| compound | space group | system | functional | remark | result | measured |
|---|---|---|---|---|---|---|
| ZrRb₂Br₆ | I4/m, #87 | Cs replacing Rb (Cs_{Rb}), 1-in-8 replacement | DFT-PBEsol | - | computed widest gap in the density of states around E_F 2.711 eV; computed energy gap between occupied and unoccupied states 2.711 eV | - |
| In₄AsSb₃ | I4̄2m, #121 | - | PBE0 | - | computed widest gap in the density of states around E_F 0.731 eV; computed energy gap between occupied and unoccupied states 0.731 eV | - |
| CsKO | C2/m | neutral K-on-Cs antisite, 36-atom cell | PBE0 | - | computed widest gap in the density of states around E_F 2.328 eV; computed energy gap between occupied and unoccupied states 2.328 eV | - |
| Ba₄PBiO | I4mm, #107 | - | B3PW91 | - | computed widest gap in the density of states around E_F 1.607 eV; computed energy gap between occupied and unoccupied states 1.607 eV | - |
| ilmenite-type VCuO₃ | R3̄, #148 | Ir replacing Cu (Ir_{Cu}), 1-in-8 replacement | hybrid DFT (HSE06) | doubtful: the cell isn't fully relaxed | computed widest gap in the density of states around E_F 0.933 eV; computed energy gap between occupied and unoccupied states 0.933 eV; total spin moment m_s of the cell 2 μB; maximum local spin moment 1.343 μB | - |
| Bi₄Mg₂SrBa | I4mm, #107 | Sb replacing Bi (Sb_{Bi}) (site 2 of 3), 1-in-20 replacement | HISS | doubtful: the k-points may have missed a band edge, or a crossing of bands | computed widest gap in the density of states around E_F 0.228 eV; computed energy gap between occupied and unoccupied states 0.228 eV | - |
| AlScO₃ perovskite | - | La replacing Sc (La_{Sc}), 1-in-8 replacement | DSH | - | computed widest gap in the density of states around E_F 8.075 eV; computed energy gap between occupied and unoccupied states 8.075 eV | - |
| monoclinic Ag₂CO₃ | - | Pt replacing Ag (Pt_{Ag}), 1-in-12 replacement | DD-r2SCANH | doubtful | computed widest gap in the density of states around E_F 1.847 eV | undoped Ag2CO3 (monoclinic, P21/m): band gap 2.5 eV |
| NbAuS₃ | P2₁/m, #11 | Sn replacing Nb (Sn_{Nb}), 1-in-6 replacement | HSE06+D3(BJ) | - | computed widest gap in the density of states around E_F 0.483 eV; computed energy gap between occupied and unoccupied states 0.000 eV | - |
| Al₈In₂As₅Sb₅ | P1, #1 | - | DD-PBE0 | - | computed widest gap in the density of states around E_F 0.844 eV; computed energy gap between occupied and unoccupied states 0.844 eV | - |
| In₄SiS₄ | Cc, #9 | - | hybrid DFT (HSE06) | - | computed widest gap in the density of states around E_F 1.090 eV; computed energy gap between occupied and unoccupied states 1.090 eV | - |
| CaAl2O4 | P21/m | Cd substituting for Ca, 1 in 4 | GW (G₀W₀@r2SCAN) | - | computed widest gap in the density of states around E_F 6.386 eV; computed energy gap between occupied and unoccupied states 6.386 eV | - |
| vacancy-ordered double perovskite Cs₂TeI₆ | - | - | DFT (r2SCAN) | - | computed widest gap in the density of states around E_F 1.603 eV; computed energy gap between occupied and unoccupied states 1.603 eV | optical gap 1.5 eV (powder, 300 K, UV-visible absorption onset) |
| V₂AgScO₇ | C2, #5 | neutral O vacancy defect (Va_{O}) (site 3 of 4), supercell size: 33 atoms | DD-PBE0 | doubtful | computed widest gap in the density of states around E_F 1.893 eV | - |
| FrIBrCl | R3m, #160 | - | hybrid DFT (HSE06) | - | computed widest gap in the density of states around E_F 3.223 eV; computed energy gap between occupied and unoccupied states 3.223 eV | - |
| Hg₂CdS₃ | C2, #5 | neutral S vacancy defect (v_{S}) (3-fold site), supercell size: 24 atoms | DD-RSH-CAM | - | computed widest gap in the density of states around E_F 2.596 eV; computed energy gap between occupied and unoccupied states 2.596 eV | - |
| GaIn₃As₃Sb | P1, #1 | neutral native As interstitial (Asᵢ), supercell size: 32 atoms | hybrid DFT (HSE06) | - | computed widest gap in the density of states around E_F 0.214 eV; computed energy gap between occupied and unoccupied states 0.214 eV; total spin moment m_s of the cell 1 μB; maximum local spin moment 0.201 μB | - |
| GaLaOS₂ | Pbcm, #57 | As replacing O (As_{O}), 1-in-8 replacement | hybrid DFT (HSE06) | - | computed widest gap in the density of states around E_F 1.545 eV; computed energy gap between occupied and unoccupied states 1.121 eV; total spin moment m_s of the cell 1 μB; maximum local spin moment 0.313 μB | undoped GaLaOS2 (Pbcm): band gap 3.0 eV (diffuse reflectance) |
| In₂Ba₂O₅ | C2/m, #12 | - | DFT (LDA) | - | computed widest gap in the density of states around E_F 1.696 eV; computed energy gap between occupied and unoccupied states 1.696 eV | In2Ba2O5 (Ima2): optical gap 2.94 eV (at an unstated temperature, by diffuse reflectance spectroscopy, on a polycrystal) |
| HfSiO₄ | I4₁/amd, #141 | Na replacing Hf (Na_{Hf}), 16.7% Na doping | TPSS | doubtful: the moment doesn't fit the electron count, so bands are partly filled on this k-mesh | computed widest gap in the density of states around E_F 4.468 eV; computed energy gap between occupied and unoccupied states 0.000 eV | undoped HfSiO4 (amorphous): band gap 6.0 eV |
| Zn₂SSe | Pmm2, #25 | neutral Zn-on-S antisite defect (Zn_{S}) (site 1 of 3), supercell size: 24 atoms | hybrid DFT (HSE06) | - | computed widest gap in the density of states around E_F 1.635 eV; computed energy gap between occupied and unoccupied states 0.000 eV | - |
| layered NbLiO₂ | - | Ir replacing Li (Ir_{Li}), 12.5% Ir doping | hybrid DFT (HSE06) | - | computed widest gap in the density of states around E_F 2.166 eV; computed energy gap between occupied and unoccupied states 2.166 eV; total spin moment m_s of the cell 2 μB; maximum local spin moment 1.515 μB | - |
| In4Al2P5As | Pmm2 | - | hybrid DFT (HSE06) | - | computed widest gap in the density of states around E_F 1.678 eV; computed energy gap between occupied and unoccupied states 1.678 eV | - |
| SnGe₃Si₁₀ | Cm, #8 | - | MGGAC | - | computed widest gap in the density of states around E_F 0.873 eV; computed energy gap between occupied and unoccupied states 0.873 eV | - |
| SnSiGe₂ | C222, #21 | - | DFT (LDA) | - | computed widest gap in the density of states around E_F 0.487 eV; computed energy gap between occupied and unoccupied states 0.487 eV | - |
| 6H-Ta₂Ba₄O₉ | P6₃/m, #176 | Se replacing O (Se_{O}) (4-fold site), 1-in-18 replacement | r2SCAN+rVV10 | - | computed widest gap in the density of states around E_F 3.513 eV; computed energy gap between occupied and unoccupied states 3.513 eV | - |
| Al₃Sr₃Ge₂SbO₁₄ | P321, #150 | Sc replacing Sr (Sc_{Sr}), 1-in-6 replacement | hybrid DFT (HSE06) | - | computed widest gap in the density of states around E_F 2.934 eV; computed energy gap between occupied and unoccupied states 1.385 eV; total spin moment m_s of the cell 1 μB; maximum local spin moment 0.183 μB | - |
| MnS₂O₆F₂ | P3̄, #147 | neutral Mn-on-S antisite defect (Mn_{S}), supercell size: 33 atoms | HSE12 | - | computed widest gap in the density of states around E_F 1.586 eV; computed energy gap between occupied and unoccupied states 0.869 eV; total spin moment m_s of the cell 16 μB; maximum local spin moment 4.453 μB | - |
| Ag₅PO₄Te | P4/nmm, #129 | Sb replacing Te (Sb_{Te}), 1-in-4 replacement | hybrid DFT (HSE06) | - | computed widest gap in the density of states around E_F 1.018 eV; computed energy gap between occupied and unoccupied states 0.000 eV | - |
| BaKSb | P6₃/mmc, #194 | Ca replacing Ba (Ca_{Ba}), 1-in-12 replacement | HSE03 | - | computed widest gap in the density of states around E_F 0.699 eV; computed energy gap between occupied and unoccupied states 0.699 eV | - |
| CrPS₃Te | - | Zn replacing Cr (Zn_{Cr}) in a sheet, 1-in-6 replacement | hybrid DFT (HSE06) | - | computed widest gap in the density of states around E_F 1.309 eV; computed energy gap between occupied and unoccupied states 0.553 eV; total spin moment m_s of the cell 14 μB; maximum local spin moment 3.055 μB | - |
| Sr2TlInI6 | R3 | neutral Sr vacancy (site 1 of 2), 30-atom cell | hybrid DFT (HSE06) | - | computed widest gap in the density of states around E_F 1.994 eV; computed energy gap between occupied and unoccupied states 1.994 eV | - |